* Zn2Cd5SSe6 in R3m, +3% biaxial strain in the (10-10) plane: GGA-PBEsol calculated Eg 0.32 eV
* m-HfO2, +1% biaxial strain in the (010) plane, other dimensions held: PET-OMAD-S (machine-learned potential) strain-induced change in total energy 2.795 meV per atom, mean in-plane normal stress in the tension-positive convention 3.986 GPa
* GeBi2Sb2Te7 in P3m1, +0.5% biaxial strain in the (0001) plane: LDA (remark: doubtful: the gap is so narrow that the bands may be inverted) harmonic mean of the directional hole effective masses 0.047 m₀
* Zn3CoO4 in Pm: GGA-PBEsol formation energy from the elements -1.23 eV per atom
* Sn3CuO4 in Pmm2: MACE-MPA-0 (machine-learned potential) (remark: doubtful: it includes the strain energy of another functional's geometry) formation energy from the elements -1.18 eV per atom
* ordered W0.5Mo0.5O3 in P21: HSE06@PBE calculated Eg 2.84 eV
* CuInGeSe4 in I-4, +1% biaxial strain in the (001) plane: r²SCAN lattice strain Δd/d0 of the (001) planes -1.209 %
* rock salt PbTe in Fm-3m, +2% uniaxial strain along [001]: LDA+SOC calculated Eg 0.22 eV; vs experiment: unstrained PbTe (Fm-3m): band gap = 0.29 eV (powder, diffuse reflectance)
* GaZn6Sb in P-6m2: LDA+SOC near-Fermi-level density of states (DOS, window half-width ≈ 0.2 eV) 0.372 states/eV per atom
* wurtzite CdSe in P63mc, at 4 GPa: LDA electron band mass 0.05 m₀; vs experiment: CdSe (P63mc) at ambient pressure: electron mass = 0.13 m_e (mean value)
* Mo7Ag in Im-3m: EAM (force field) average volume per atom 15.9 Å^3/atom
* Mg3ZnO4 in Pm-3m, -3% uniaxial strain along [111]: GGA-PBE (remark: doubtful) harmonic mean of the directional hole effective masses 0.965 m₀
* Al2IrRh in P4/mmm: SevenNet-0 (machine-learned potential) (remark: without LO-TO splitting) maximum zone-center phonon frequency (no LO-TO splitting) 390 cm⁻¹
* Hf2SSeTe2 in P3m1: PBE+D3(BJ) average volume per atom 25.9 Å^3/atom
* CsCl-type CoSi in Pm-3m: GGA-PBEsol formation energy from the elements -0.53 eV per atom; vs experiment: CoSi (cubic, P213): formation enthalpy = -100.5 kJ/mol
* Ti3VSi4 in Pmmm: PET-OMat-S (machine-learned potential) frequency of the lowest Γ-point optical mode (negative values denote imaginary frequencies) -49.89 cm⁻¹